First-principles data

Compound  Symmetry  System  lab value  Theory  Remark  Result
Al2B4Nb  Immm, orthorhombic  -  -  DFT (r2SCAN)  -  cell volume per atom 10 Å³/atom
BInP2  P3m1, trigonal  -  -  PET-OMat-S (machine-learned potential)  -  bulk elastic modulus 84 GPa
Sc5Ga3  P4/mmm  -  -  DFT (r2SCAN)  -  N(E) within ~0.2 eV of EF 0.769 states/eV per atom
Co2Ge2Y  I4/mmm, tetragonal  -  -  PBEsol+DMFT  -  largest persistent d-electron local moment in the paramagnet 0.202 μB; largest instantaneous d-electron local moment 1.406 μB; quasiparticle mass renormalization 1.333
Ag2CuSbSe4  Pmm2, orthorhombic  -  -  hybrid DFT (HSE06)  -  calculated electronic band gap 0.0 eV
Co2Fe4NiPd  P4mm, tetragonal  -  -  vdW-DF  -  N(E) within ~0.2 eV of EF 0.923 states/eV per atom; DOS spin polarization near EF -68.65 %; maximum local spin moment 2.875 μB
Fe3Se  Cmcm, orthorhombic  -  -  DFT (PBEsol)  -  calculated electronic band gap 0.0 eV
CuO3Ti  P-1, triclinic  -  -  MACE-MPA-0 (machine-learned potential)  -  cell volume per atom 11 Å³/atom
wolframite-type GaO4Ta  P2/c, monoclinic  -  -  DFT (PBEsol)  -  lowest optical phonon frequency at Γ (imaginary shown as negative) 113.3 cm^-1; average ε∞ 5.076; orientationally averaged refractive index in the long-wavelength limit 2.253
SrCu3InS4  Ama2  -  -  DFT (PBEsol)  -  cell volume per atom 20 Å³/atom
Y8CoAg2  C2/m  -  -  DFT (r2SCAN)  -  N(E) within ~0.4 eV of EF 0.871 states/eV per atom
Nb15V  Cmmm, orthorhombic  [001], [100] shear strain component = +2.25%  -  DFT (r2SCAN)  doubtful  strain energy per atom 0.511 meV per atom
Ag2Cu4Pt  Imm2, orthorhombic  under uniaxial strain of +3.6% in the [100] direction  -  PET-OMAD-S (machine-learned potential)  -  strain energy per atom 4.388 meV per atom; σ_uniaxial (tensile > 0) 2.432 GPa
Ga7Pt2Sc  I4/mmm, tetragonal  biaxially strained by -1.2% in the (110) plane  -  SevenNet-0 (machine-learned potential)  -  cell volume per atom 18 Å³/atom
As2BaMnO2SrZn2  I4mm, tetragonal  biaxially strained by +1% in the (001) plane  -  PBEsol+DMFT  -  largest persistent d-electron local moment in the paramagnet 4.670 μB; largest instantaneous d-electron local moment 4.702 μB
Cu2MnS3SeSi  Cm, monoclinic  at the lattice parameters of Cu2CdSiS3Se  -  DFT (r2SCAN)  -  Hill-averaged shear modulus GH 29.96 GPa; E_VRH 77.94 GPa; maximum local spin moment 4.386 μB; VRH Poisson's ratio 0.300; longitudinal acoustic velocity (polycrystalline average) 5.110 km/s; vt (polycrystal) 2.729 km/s
Ag4Hg5Al  P4/mmm  -  -  DFT (PBEsol)  -  formation energy 0.0 eV per atom
Nb4Pd4Si3Ge  Pm  -2.4% uniaxial strain along [010]  -  DFT (r2SCAN)  -  unit-cell parameter a 6.560 angstrom; length of lattice vector b 3.671 angstrom; lattice constant c 7.577 angstrom; crystal density 8.683 g/cc; average nearest-neighbor distance ⟨dNN⟩ 2.507 angstrom; minimum first-shell distance around Pd 2.383 angstrom
WS2  R-3m  -  WS2 (R3m): volume 17.74 Å³/atom (diffraction)  r2SCAN+D3(BJ)  -  cell volume per atom 18 Å³/atom
AlGaLa2O6  R-3, rhombohedral  -  -  DFT (PBEsol)  -  formation energy -3.1 eV per atom
C2SiV  P3m1, trigonal  under uniaxial strain of +1% in the [11-20] direction  -  DFT (PBEsol)  -  calculated electronic band gap 0.0 eV
LiO6Pb2Sc  P-31m, trigonal  -  -  DFT (PBEsol)  doubtful  direction-averaged hole mass mh (harmonic mean) 1.346 mₑ
CuO2  Cmcm, orthorhombic  -  -  LDA (VWN)  -  N(E) within ~0.2 eV of EF 0.963 states/eV per atom
BCaGe2Ru2  P4/mmm, tetragonal  -  -  PET-OMAD-S (machine-learned potential)  -  cell volume per atom 15 Å³/atom